Calculated properties

crystal; space group; case; observed; method; remark; result
Bi₂P₂Te₄I₃Br; Cm; -; -; r2SCAN+D3(BJ); -; volume 34.4 Å³/atom
NiAl₄Si; P4/mmm; on the lattice of PtAl4Si; -; GGA-PBEsol; "doubtful; without LO-TO splitting"; top optical phonon 346 cm-1
Nb₂W₂TiC₅; P3m1; -; -; r²SCAN; -; volume 10.9 Å³/atom
EuMn2P2; P-3m1; -; EuMn2P2 (trigonal CaAl2Si2-type, P-3m1): band gap = 0.68 eV (single crystal, 300 K, FTIR transmission); GGA-PBEsol; -; theoretical band gap 0.00 eV
AgInSb₂; Pmm2; -; -; HSE; doubtful: it relaxed to a cell whose proportions differ from the given one's by over 8%; volume 24.3 Å³/atom
ordered Hg₀.₂Zn₀.₈Te; R3m; -1.5% uniaxial strain along [1-100]; -; vdW-DF-C09; -; volume 29.0 Å³/atom
PtAlSi; P4/nmm; -; -; SevenNet-0 (machine-learned potential); -; energy of formation -0.75 eV/atom
LaSb₂O₄Cl; P4/mmm; -; -; PET-OMat-S+D3(BJ) (machine-learned potential); -; bulk modulus 72 GPa
CsAgTe; P4/nmm; -; -; BEEF-vdW; without LO-TO splitting; top optical phonon 90 cm-1
MnFe2Co3Si6; C2/m; -; -; GGA-PBEsol; -; bulk modulus 243 GPa
CuCdGaS₃; Cm; +3% biaxial strain in the (001) plane; -; r²SCAN; -; lowest optical phonon at the zone centre (negative if imaginary) 60.83 cm⁻¹
WTe₂; R3m; +3% biaxial strain in the (0001) plane; -; LDA (VWN); -; theoretical smallest direct gap 0.780 eV
Bi₂Se₂IBr; Pm; -; -; vdW-DF-cx; doubtful: it includes the strain energy of another functional's geometry; energy of mixing from BiSeI and BiSeBr in the P21/m structure 0.206 meV/atom
InAl₃N₂As₂; Cm; -; -; MACE-MPA-0 (machine-learned potential); -; "shear modulus (Hill average) 31.58 GPa; Young's modulus (Hill average) 84.24 GPa; Poisson's ratio (Hill average) 0.334; Vickers hardness (empirical estimate) 4.768 GPa; longitudinal speed of sound in a polycrystal 5.323 km/s; transverse speed of sound in a polycrystal 2.659 km/s"
ordered Mg₀.₅Hg₀.₅S; I-42d; -; -; PBEsol+D3(BJ); without LO-TO splitting; top optical phonon 384 cm-1
Hf3TiRh4Bi4; P-43m; -; -; AM05; -; energy of formation -0.60 eV/atom